DFT results

Calculations on ordered Sn0.5Ge0.5Se0.5Te0.5 in R3m (ε_biax = +2% in the (10-10) plane, all other strains zero) with HSE06 yield a computed smallest direct gap of 0.769 eV, a strain-induced change in total energy of 4.964 meV/atom and an average of the two in-plane principal stresses (tension taken as positive) of 1.491 GPa.
With LDA, we obtain for NaAg3TiTe4 in P-43m a computed smallest direct gap of 1.281 eV.
Calculations on hcp krypton in P6_3/mmc with SCAN yield a computed smallest direct gap of 8.014 eV. In experiments on Kr (solid, Fm-3m), the band gap is 11.7 eV (20 K, optical absorption).
Calculations on HfSn2SSe5 in P3m1 (uniaxially strained by +0.75% along [1-100]) with B1WC yield a computed smallest direct gap of 1.822 eV.
Calculations on delafossite CuScO2 in R-3m with B3LYP yield a computed smallest direct gap of 4.074 eV, a Hill-averaged shear modulus G_H of 51.60 GPa, a Hill Young's modulus E_H of 137.8 GPa, an elastic tensor component C11 of 218.0 GPa, an elastic tensor component C12 of 67.27 GPa and an elastic tensor component C13 of 90.56 GPa. In experiments on it, the optical gap is 3.88 eV (3-layer polytype, powder, UV-vis absorption spectra).
With TASK, we obtain for layered hexagonal MgMoN2 (+1% strain along [11-20], no Poisson relaxation) a computed smallest direct gap of 1.846 eV.
Calculations on ordered Cd0.75Mg0.25S0.5Te0.5 in Pmm2 with PBE0 yield a computed smallest direct gap of 2.435 eV.
Calculations on C16H10ZnN4S4 in C2 (ε_biax = +1% in the (010) plane) with r2SCAN+D3(BJ)-ATM yield a computed smallest direct gap of 3.003 eV.
Calculations on LuLiSSe in C2/m with r²SCAN yield a computed smallest direct gap of 2.340 eV.
With DD-RSH-CAM, we obtain for thoreaulite (Ta2SnO6) (ε_biax = -3% in the (010) plane) a computed smallest direct gap of 3.433 eV.
With GW (G0W0 from HSE06), we obtain for ordered Ba1.5Ca0.5HfS4 in P-3m1 a computed smallest direct gap of 3.999 eV.
With DD-PBE0+SOC, we obtain for RbK2Cu3Sb2 in R-3m (constrained to the RbK2Cu3As2 lattice) a computed smallest direct gap of 1.670 eV.